Calculated properties

Q: What does PBE give for tetragonal strontium titanate (I4/mcm, No. 140)?
A: The calculated bandgap is 1.88 eV.
When it is measured, the band gap is 3.26 eV (perovskite, single crystal, 3 K, optical absorption).

Q: What does r2SCAN give for Mo₆GaBi (Pm-3, No. 200)?
A: The DOS within ~0.2 eV of EF is 0.516 states/eV per atom.

Task: estimate the PBE+D3(BJ) result for tin monoxide (SnO) (Pmn2₁, No. 31) (uniaxially strained by +1% along [001]).
Answer: atomic volume 18.6 Å³/atom
When unstrained SnO (P4/nmm) is measured, the volume is 18.13 Å³/atom (296 K, diffraction).

Task: estimate the PBEsol result for lithium orthovanadate (Li₃VO₄) (Pmn2₁, No. 31).
Answer: longest V bond length in the first coordination shell 1.720 Å